{"formula": "VW", "sg": "Cmmm", "xc": "DFT (PBEsol)", "formation energy [eV/atom]": -0.07}
{"formula": "PdSe2", "sg": "Pa-3", "case": "(001) surface, 9.4 Å film", "lab value": "PdSe2 (puckered pentagonal layered, Pbca): work function 4.88 eV (film, 20 layers, Kelvin probe force microscopy)", "xc": "DFT (PBEsol)", "vacuum work function [eV]": 4.82}
{"formula": "CdHgAsI", "sg": "R3m", "xc": "DFT (LDA)", "formation energy [eV/atom]": -0.24}
{"formula": "corundum-type indium(III) oxide(0001) surface", "case": "7.3 Å thick layer", "lab value": "In2O3 (Ia-3): electron affinity 4.5 eV", "xc": "DFT (PBEsol)", "EA [eV]": 5.11}